Task: estimate the PBEsol result for In3AlN4 [C2/m] (-1% uniaxial strain along [001]).
Answer: theoretical VBM–CBM gap 0.7 eV

Q: What does optB88-vdW give for Sr2BiTaO6 [R-3] (+1% biaxial strain in the (0001) plane)?
A: The energy relative to the unstrained structure is 2.590 meV per atom and the direction-averaged in-plane stress σip (positive for tension) is 2.693 GPa.

Task: estimate the PBE result for a 2D form of MoReS₂Te₂ (+2.4% uniaxial strain along the shortest lattice vector).
Answer: theoretical VBM–CBM gap 0.0 eV

Q: What does HSE06@PBE give for WO₃ [P4̄2₁m, tetragonal]?
A: The theoretical minimum direct band gap is 2.796 eV.
In the lab, WO3 (P21/c) shows a smallest direct gap of 3.5 eV (direct optical gap, photoelectrochemical).

Task: estimate the PBEsol result for Zr₂NbV₂Re [C2/m, monoclinic].
Answer: shortest bond length from Re to its first coordination sphere 2.600 Å and distance from Re to its farthest first-shell neighbor 2.627 Å

Task: estimate the r2SCAN result for ordered PbS₀.₅Te₀.₅ [Pmm2, orthorhombic] (+3% equibiaxial strain in (100), other strain components zero).
Answer: hole effective mass (harmonic mean over directions) 0.175 m_e, energy relative to the unstrained structure 14.10 meV per atom and direction-averaged in-plane stress σip (positive for tension) 2.199 GPa

Task: estimate the PET-OMat-S (machine-learned potential) result for NbTi₂MoN₄ [P4/mmm, tetragonal].
Answer: V/N 10 Å³/atom

Q: What does rev-vdW-DF2 give for Ge₂SbAlTe₅ [P3m1, trigonal] (at 0.5 GPa) (remark: doubtful: the gap is so narrow that the bands may be crossed or inverted)?
A: The theoretical minimum direct band gap is 0.508 eV.

Task: estimate the r2SCAN result for CuCrSO₅ [C2/m, monoclinic].
Answer: highest spin moment of any atom 2.950 Bohr magnetons

Task: estimate the PET-OMat-S (machine-learned potential) result for AgCu₂Al₃ [P4/mmm, tetragonal].
Answer: lowest zone-center optical phonon frequency (negative if imaginary) 43.68 cm⁻¹

Q: What does PET-OMat-S (machine-learned potential) give for VPO₅ [C2/c, monoclinic] (remark: doubtful: it relaxed to a cell whose proportions differ from the given one's by over 8%)?
A: The V/N is 12 Å³/atom.
Measurements on VPO5 (Pnma) find a volume of 11.87 Å³/atom (diffraction).

Task: estimate the MACE-MPA-0 (machine-learned potential) result for LiAgSe [F4̄3m, cubic].
Answer: V/N 21 Å³/atom

Q: What does PBE give for BaCaHf2O6 [Pmm2]?
A: The enthalpy of formation is -3.4 eV per atom.

Q: What does r2SCAN give for ordered FeS₀.₅Se₀.₅ [C222, orthorhombic]?
A: The N(E) within ~0.4 eV of EF is 0.657 states/eV per atom and the highest spin moment of any atom is 3.110 Bohr magnetons.

Q: What does MACE-MPA-0 (machine-learned potential) give for ZrRuN₂ [P3̄m1, trigonal] (remark: doubtful: it relaxed to a cell whose proportions differ from the given one's by over 8%)?
A: The enthalpy of formation is -0.4 eV per atom.

Task: estimate the B3LYP result for Sn₂Si₅Ge₇ [Imm2, orthorhombic] (Imm2 atomic arrangement with 29% mixed pairs) (remark: doubtful: the step to a band edge, which was taken from another method's bands, may not hold here).
Answer: theoretical minimum direct band gap 1.147 eV